DFT results

Compound; Space group; System; Functional; Volume [Å³ per atom]; measured
zinc-blende beryllium sulphide; -; -; DFT (PBE); 14; -
L12 Pt3In; Pm-3m; -; DFT (PBEsol); 16; volume 15.86 Å³/atom (diffraction)
cubic BaF2; Fm-3m; +2.4% uniaxial strain along [001]; PET-OMat-S+D3(BJ) (machine-learned potential); 20; unstrained BaF2 (Fm-3m): volume 19.86 Å³/atom (diffraction)
Ga₃Ni₂; P3̄m1; under biaxial strain of +2% in the (0001) plane; r2SCAN meta-GGA; 14; unstrained Ga3Ni2 (P-3m1): volume 13.89 Å³/atom (diffraction)
Ni₃Pd; P6₃/mmc; -; DFT (PBEsol); 12; -
yuanjiangite (AuSn); -; under biaxial strain of -1.6% in the (112̄0) plane; PW91; 24; unstrained AuSn (P63/mmc): volume 22.35 Å³/atom (diffraction)
zinc-blende SiGe; F-43m; +1% biaxial strain in the (001) plane; GFN1-xTB (tight binding); 23; -
ordered Ge₀.₅Si₀.₅C; R3m; -; optB88-vdW; 12; -
BGaP₂; R3m; -; DFT (PBE); 16; -
AlB2-type yttrium diboride; -; under biaxial strain of -2.4% in the (0001) plane; DFT (PBE); 12; unstrained YB2 (P6/mmm): volume 12.12 Å³/atom (diffraction)
MoAg; Pmma; -; DFT (PBE); 17; -
wurtzite cadmium(II) sulfide; P6₃mc; at a pressure of 6 GPa; PET-OMAD-S (machine-learned potential); 23; CdS (P63mc) at ambient pressure: volume 25.12 Å³/atom (diffraction)
NbRu₂Ti; P4/mmm; -; SevenNet-l3i5 (machine-learned potential); 15; -
diamond cubic elemental silicon; -; -; DFT (PBEsol); 20; volume 20.02 Å³/atom (298 K, diffraction)
zinc-blende ZnS; -; -; DFT (PBEsol); 19; volume 19.78 Å³/atom (diffraction)
Au₅Sn; R32; uniaxial strain ∥ [0001]: +0.8%; DFT (PBEsol); 18; unstrained Au5Sn (R32): volume 17.88 Å³/atom (diffraction)